Simulation summary

W (space group Im-3m) | GFN1-xTB (tight binding) | atomic volume: 17.1 Å³ per atom [experimental value: volume = 15.85 Å³/atom (diffraction)]